intermetallic CaLa₂Zn (space group P4/mmm, No. 123), (100)-plane biaxial strain: -0.8% | DFT-HSE06 | calculated E_g: 0.00 eV
intermetallic Ba₄ZnCd₃Sn₄ (space group Imm2, No. 44) | HISS | calculated E_g: 0.00 eV
intermetallic Ti₂RuCu (space group Fm3̄m, No. 225) | BEEF-vdW | calculated E_g: 0.00 eV
SnGeSi2O8 (space group C2/m) | r²SCAN+rVV10 | calculated E_g: 3.57 eV
AgAlS2 (space group R-3m), -2.4% uniaxial strain along [1-100] | HLE17 | calculated E_g: 2.31 eV [measured: unstrained AgAlS2 (I-42d): band gap 3.19 eV (single crystal, 300 K, thermoreflectance)]
MgAg₂SiS₄ (space group I4̄, No. 82) | DD-RSH-CAM | calculated E_g: 3.56 eV
lead zinc sulfide (Pb₃ZnS₄) (space group P4/mmm, No. 123) | DFT-PBEsol (remark: doubtful: the gap is so narrow that the bands may be crossed or inverted) | calculated E_g: 0.08 eV
CsGeSbI₆ (space group P312, No. 149), same cell size and shape as TlGeSbI₆ | r²SCAN+SOC | calculated E_g: 2.09 eV
WC-type TaC (space group P6̄m2, No. 187), sheared by +3.38% between the [112̄0] and [11̄00] axes | DFT-HSE06 | calculated E_g: 0.00 eV
SrCa2As2 (space group P-3m1), -2.4% biaxial strain in the (0001) plane | optB88-vdW | calculated E_g: 1.66 eV
rubidium lithium zinc oxide (RbLiZnO₂) (space group I4̄m2, No. 119) | DFT (LDA) | calculated E_g: 2.44 eV
ordered Mg₀.₅Hg₀.₅Se (space group P3m1, No. 156) | PBEsol+D3(BJ) (remark: doubtful: the gap is so narrow that the bands may be crossed or inverted) | calculated E_g: 0.06 eV
W₃VCN (space group Imm2, No. 44), (010)-plane biaxial strain: -1.5% | HSE12s | calculated E_g: 0.00 eV
LaTiAs2 (space group R-3m) | rev-vdW-DF2 | calculated E_g: 0.00 eV
ordered Ge₀.₇₅Sn₀.₂₅ (space group P3m1, No. 156) | optB88-vdW | calculated E_g: 0.00 eV
intermetallic BaMgAu (space group P4/nmm, No. 129) | DFT-HSE06 | calculated E_g: 0.00 eV